Formula  Space group  System  Theory  Remark  Formation energy per atom [eV/atom]  observed
hexagonal InTbO3  P63cm, #185  -  vdW-DF2  -  -2.82  -
aragonite CaCO3  -  -  HSE06 hybrid DFT  -  -2.33  formation enthalpy -2.502 eV/atom (orthorhombic)
cesium vanadium oxide (CsVO3)  Pbcm, #57  -  rVV10  -  -2.54  -
cesium silver fluoride (Cs2AgF4)  Cmce, #64  -  BEEF-vdW  -  -2.24  -
Cu3Bi6S10I  Pnma, #62  -  vdW-DF2  it relaxed far from the starting structure  -0.39  -
thallium mercury selenide (Tl2Hg3Se4)  C2/c, #15  -  PBE0  -  -0.36  -
cubic ZrBaO3  -  using the r²SCAN-relaxed structure  RPA  from hcp Zr  -3.59  formation enthalpy -1780 kJ/mol (298 K, Barin's thermochemical tables)
MoAg2I4O14  C2/c, #15  -  PBE+D3  -  -0.60  -
Heusler InTiPd2  -  -  r²SCAN+rVV10  -  -0.63  -
BiTeI  P3m1, #156  -  revPBE  it relaxed far from the starting structure  -0.40  formation enthalpy -82.58 kJ/mol (298 K, EMF data of Aliev and Babanly 2008)
tetragonal TlS  I4/mcm  -  PBE0  -  -0.28  formation enthalpy -52.72 kJ/mol (298 K)
rock-salt BaO  -  -  PBE+D3  -  -2.64  formation enthalpy -558.2 kJ/mol (298 K)